Calculated properties

crystal, space group, case, theory, remark, result, experimental value
gadolinium oxide Gd2O3, "C2/m, monoclinic", constrained to the In2O3 lattice, r²SCAN, -, net magnetic moment μ 2.80 μB/atom, -
Hf3Ni2Ga intermetallic, "P4/mmm, tetragonal", -, GGA-PBEsol, -, volume per atom 16.2 Å3/atom, -
Cd4SSeTe2, "P-42m, tetragonal", sheared by +4.5% between the [001] and [100] axes, r²SCAN, -, lowest optical phonon frequency at Γ (imaginary shown as negative) 39.40 cm^-1, -
AlAs2Ga3N2, "P3m1, trigonal", -, r2SCAN-L, -, volume per atom 16.9 Å3/atom, -
OP2Zr2, "C2/m, monoclinic", -, PET-MAD-S 1.6 (machine-learned potential), without LO-TO splitting, highest phonon wavenumber at q = 0 (without LO–TO splitting) 591 cm^-1, -
Ta2WTi, Fm-3m, -, PBEsol+DMFT, -, calculated band gap 0.00 eV, -
sodium bismuth sulfide Na3BiS4, "I-43m, cubic", -, r2SCAN-L, -, hole effective mass (harmonic mean over directions) 1.046 mₑ, -
Cr2Ga intermetallic, "I4/mmm, tetragonal", -, GAM, without LO-TO splitting, highest phonon wavenumber at q = 0 (without LO–TO splitting) 363 cm^-1, -
tin gold antimonide SnAu2Sb, "Pm, monoclinic", -, r²SCAN, -, avg. NN distance at the Sn site (6 neighbors) 2.887 Å, -
sodium strontium scandium fluoride NaSrScF6, "P312, trigonal", -, GGA-PBEsol, -, static εr 7.3, -
LaPt4Al3 intermetallic, "R-3m, rhombohedral", -, PET-OMat-S (machine-learned potential), -, isotropic shear modulus μ (Hill approximation) 51.68 GPa; Hill-averaged Young's modulus 136.8 GPa; elastic tensor component C11 220.5 GPa; elastic tensor component C12 113.4 GPa; elastic tensor component C13 85.73 GPa; elastic tensor component C33 169.4 GPa, -
NbNi3, Pmmn, -, PET-OMat-S (machine-learned potential), -, volume per atom 12.4 Å3/atom, volume 12.32 Å³/atom (diffraction)
γ′-Co4N, -, +1.6% isotropic strain within the (001) plane, rVV10, -, calculated band gap 0.00 eV, -
iron nitride Fe3N2, "I4/mmm, tetragonal", -, BEEF-vdW, not the ground state, "near-Fermi-level density of states (DOS, window half-width ≈ 0.4 eV) 1.096 states/eV per atom; largest on-site spin moment 2.508 Bohr magnetons", -
VWCu2 intermetallic, "Cmmm, orthorhombic", -, TPSS, -, "near-Fermi-level density of states (DOS, window half-width ≈ 0.2 eV) 1.064 states/eV per atom; Fermi velocity averaged over the Fermi surface 3.531 10⁵ m/s", -
Mg2HgZn5Te8, P3m1, -, GGA-PBEsol, -, lowest optical phonon frequency at Γ (imaginary shown as negative) 13.93 cm^-1, -